[PBE+D3(BJ)] B1 zinc monoxide, +1.6% equibiaxial strain in (001): volume = 10.1 Å³/atom; vs experiment: unstrained ZnO (P63mc): volume = 11.90 Å³/atom (298 K, diffraction)
[r²SCAN] bcc gold: volume = 17.8 Å³/atom; vs experiment: Au (Fm-3m): volume = 16.88 Å³/atom (293 K, diffraction)
[PBEsol] tetragonal ReMoO6 (space group #123): volume = 13.5 Å³/atom
[SevenNet-0 (machine-learned potential)] Ge2ZrTiO6 (space group P4/mmm): volume = 13.1 Å³/atom
[PBEsol] tetragonal Sr2MnSnO6 (space group #87): volume = 12.0 Å³/atom
[PBEsol] tetragonal Sr2WO4 (space group #139): volume = 13.8 Å³/atom
[PBE] orthorhombic HfTaNb2Si4 (space group #47), under 10 GPa: volume = 15.3 Å³/atom
[PBEsol] tetragonal Ba2Ti2Fe2As4O (space group #139): volume = 19.1 Å³/atom; vs experiment: volume = 20.16 Å³/atom (298 K, diffraction)
[PBE] tetragonal ordered Ga0.5Al0.5P (space group #115): volume = 21.1 Å³/atom
[MACE-MPA-0 (machine-learned potential)] clinoenstatite (magnesium metasilicate) (space group #14): volume = 10.8 Å³/atom; vs experiment: volume = 10.41 Å³/atom (diffraction)
[Stillinger-Weber (force field)] monoclinic ordered Zn0.5Hg0.5S0.5Te0.25Se0.25 (space group #6), -0.5% equibiaxial strain in (001): volume = 25.2 Å³/atom
[PBE+D3(BJ)] rhombohedral PbGeAs2 (space group #160): volume = 30.0 Å³/atom
[MACE-MPA-0 (machine-learned potential)] tetragonal ordered SrHf0.5Ti0.5O3 (space group #83): volume = 13.1 Å³/atom
[CHGNet 0.3.0 (machine-learned potential)] Pb3Hf2SnO9 (space group P4/mmm), at 3 GPa: volume = 14.0 Å³/atom
[LDA] cubic IrFeCoSi (space group #216): volume = 11.7 Å³/atom
[PBEsol] cubic Sc3TlN (space group #221): volume = 17.3 Å³/atom
[PBEsol] HfSi (space group Fm-3m): volume = 18.7 Å³/atom; vs experiment: HfSi (Pnma): volume = 16.97 Å³/atom (diffraction)
[PET-OMat-S (machine-learned potential)] tetragonal CaGa2Si2 (space group #99): volume = 24.2 Å³/atom
[LDA] ScInN2 (space group Pmn21), +2.4% uniaxial strain along [001]: volume = 14.6 Å³/atom
[PBEsol] tetragonal Bi2O2S (bismuth oxysulphide) (space group #139): volume = 17.3 Å³/atom
[rSCAN] tetragonal ordered Zr0.5Ti0.5O2 (space group #115), under 10 GPa: volume = 10.0 Å³/atom
[MACE-MPA-0 (machine-learned potential)] trigonal Ga2BSb3 (space group #156), under 1.5 GPa: volume = 25.1 Å³/atom
[GFN1-xTB (tight binding)] SnSiGe2 (space group Pm), -0.75% biaxial strain in the (100) plane: volume = 25.2 Å³/atom
[PBE] tetragonal ordered Hf0.25Ti0.25Zr0.5O2 (space group #121), -1.5% equibiaxial strain in (110): volume = 11.1 Å³/atom